At the HISS level, orthorhombic MgSnN2 (100) (5.9 Å thick layer) shows a theoretical smallest direct gap of 2.087 eV. Experimentally, bulk MgSnN2 (alloy, Fm-3m) has a band gap of 2.3 eV.